DFT results

Ba2BiSbO6 (R-3) by DFT-PBE => cell volume per atom 16.1 Å³ per atom; vs experiment: volume 15.66 Å³/atom (diffraction)
C15 Al2Sc, at a pressure of 2.5 GPa by DFT-PBE => cell volume per atom 17.7 Å³ per atom
Al2BiLaO6 (R32) by DFT-PBE => cell volume per atom 11.1 Å³ per atom
GeN8Si4Ti (I-4) by PET-OMat-S (machine-learned potential) => cell volume per atom 10.6 Å³ per atom
O3SnTi (R-3) by DFT-PBE => cell volume per atom 17.1 Å³ per atom
Ba2O6SnTi (Pmm2) by DFT-PBEsol => cell volume per atom 13.4 Å³ per atom
α-tin (Fd-3m) by DFT-r2SCAN => cell volume per atom 35.2 Å³ per atom; vs experiment: volume 34.19 Å³/atom (diffraction)
Al2AsCaGa (P3m1) by DFT-PBE => cell volume per atom 22.4 Å³ per atom
HfO7Sr3Ti (I4mm), (001) plane strained biaxially by +2.4% by SevenNet-l3i5+D3(BJ) (machine-learned potential) => cell volume per atom 14.4 Å³ per atom
MoS4Sn (Imma), at a pressure of 1.5 GPa by DFT-PBEsol => cell volume per atom 20.9 Å³ per atom
SnGe4Si (P21) by MACE-MPA-0 (machine-learned potential) => cell volume per atom 24.6 Å³ per atom
zirconium disulfide (P-3m1), (0001) plane strained biaxially by -2.25% by PBE+D3(BJ) => cell volume per atom 21.0 Å³ per atom
Ge4Si3Sn (Pmm2), (001) plane strained biaxially by -4.5% by GFN1-xTB (tight binding) => cell volume per atom 23.1 Å³ per atom
CoRh (Fd-3m) by SevenNet-l3i5 (machine-learned potential) => cell volume per atom 12.6 Å³ per atom
FeMoPSb (Pm) by DFT-PBE => cell volume per atom 15.7 Å³ per atom
Sr2HfTiO6 (I4/m), +2% uniaxial strain along [110] by MACE-MPA-0 (machine-learned potential) => cell volume per atom 13.2 Å³ per atom
high quartz (silica), -1.5% uniaxial strain parallel to [1-100] by PET-OMAD-S (machine-learned potential) => cell volume per atom 13.8 Å³ per atom; vs experiment: unstrained SiO2 (P6222): volume 13.23 Å³/atom (diffraction)
InAl5Sb2As4 (Pmm2) by SevenNet-l3i5 (machine-learned potential) => cell volume per atom 26.8 Å³ per atom
AlBSb2 (P-4m2), -1.2% uniaxial strain parallel to [110] by DFT-PBE => cell volume per atom 23.9 Å³ per atom
RhCo4Ag (P-6), +1.5% biaxial strain in the (10-10) plane by DFT-PBE => cell volume per atom 12.9 Å³ per atom
S2Sc2Se (I-4m2), at a pressure of 1.5 GPa by PW91 => cell volume per atom 23.8 Å³ per atom
manganese aluminum (Pm-3m) by LAK (remark: doubtful) => cell volume per atom 14.6 Å³ per atom
BInN4Sc2 (Cmmm) by SevenNet-l3i5 (machine-learned potential) => cell volume per atom 11.0 Å³ per atom
Sn9Si3O16 (C222) by DFT-r2SCAN => cell volume per atom 14.4 Å³ per atom